{"compound": "LiCrTe₂", "space_group": "P-3m1", "system": "spins parallel", "method": "LDA", "volume [Å³/atom]": 21.7}
{"compound": "UV2", "space_group": "Fd-3m", "method": "SevenNet-0 (machine-learned potential)", "volume [Å³/atom]": 16.6}
{"compound": "SnPb₂TeO₄Br₂", "space_group": "Amm2", "system": "+1.2% biaxial strain in the (100) plane", "method": "GGA-PBEsol", "volume [Å³/atom]": 20.0}
{"compound": "La2Ni4Sb2CN", "space_group": "C2/m", "system": "-0.75% uniaxial strain along [010]", "method": "HSE", "volume [Å³/atom]": 16.4}
{"compound": "LiCe₂RuO₆", "space_group": "C2/m", "method": "SevenNet-l3i5 (machine-learned potential)", "volume [Å³/atom]": 12.1}
{"compound": "Cs₂ReF₆", "space_group": "P-3m1", "method": "LDA", "volume [Å³/atom]": 17.0}
{"compound": "CoAu₃Ta₄", "space_group": "P-3m1", "method": "HSE12s+SOC", "volume [Å³/atom]": 18.8}
{"compound": "Al₅N₃PSb", "space_group": "R3m", "method": "r²SCAN", "volume [Å³/atom]": 15.2}
{"compound": "MnFe₃Co₃", "space_group": "Fmm2", "system": "-1.2% uniaxial strain along [010]", "method": "r²SCAN", "volume [Å³/atom]": 11.6}
{"compound": "CdPbCl6", "space_group": "R-3", "method": "GGA-PBEsol", "volume [Å³/atom]": 25.4}
{"compound": "Ga3Cd2", "space_group": "R-3m", "method": "HSE", "volume [Å³/atom]": 21.0}
{"compound": "C₄H₄GaI₃N₂", "space_group": "P-1", "system": "-1.2% biaxial strain in the (010) plane", "method": "r²SCAN+D4", "volume [Å³/atom]": 19.3, "measured": "unstrained C4H4GaI3N2 (P-1): volume 19.56 Å³/atom (123 K, diffraction)"}
{"compound": "EuNi₂Ga", "space_group": "P6₃/mmc", "method": "SevenNet-l3i5 (machine-learned potential)", "volume [Å³/atom]": 18.5}
{"compound": "Li₄CuBr₅", "space_group": "R3m", "system": "-1% uniaxial strain along [11-20]", "method": "r²SCAN", "volume [Å³/atom]": 24.2}
{"compound": "CoNiAgSb₄", "space_group": "C2/m", "system": "+1% biaxial strain in the (010) plane", "method": "GGA-PBEsol", "volume [Å³/atom]": 20.1}
{"compound": "Zr₂HfWN₄", "space_group": "C2/m", "method": "SevenNet-l3i5 (machine-learned potential)", "volume [Å³/atom]": 11.7}
{"compound": "NiIn₂O₄", "space_group": "Imma", "method": "MACE-MPA-0 (machine-learned potential)", "volume [Å³/atom]": 13.0}
{"compound": "PbGeSi4N8", "space_group": "I-4", "method": "HSE", "volume [Å³/atom]": 10.8}
{"compound": "Fe₃Ni₇", "space_group": "C2/m", "system": "+3% biaxial strain in the (001) plane", "method": "GGA-PBEsol", "volume [Å³/atom]": 11.0}
{"compound": "Ca₂Au₄GaGe₃", "space_group": "P-4m2", "system": "-0.5% uniaxial strain along [001]", "method": "PET-OMat-S (machine-learned potential)", "volume [Å³/atom]": 21.1}
{"compound": "PbTiAs2O8", "space_group": "C2/m", "system": "+4.5% biaxial strain in the (010) plane", "method": "GGA-PBEsol", "volume [Å³/atom]": 15.0}
{"compound": "C18H12Br4", "space_group": "P-1", "method": "PET-MAD-S 1.6+D3(BJ) (machine-learned potential)", "volume [Å³/atom]": 12.7}
{"compound": "Pd₇Pb", "space_group": "Fm-3m", "system": "at 2 GPa", "method": "r²SCAN", "volume [Å³/atom]": 15.7}
{"compound": "Ti₃PtS₈", "space_group": "P-3m1", "method": "rev-vdW-DF2", "volume [Å³/atom]": 18.9}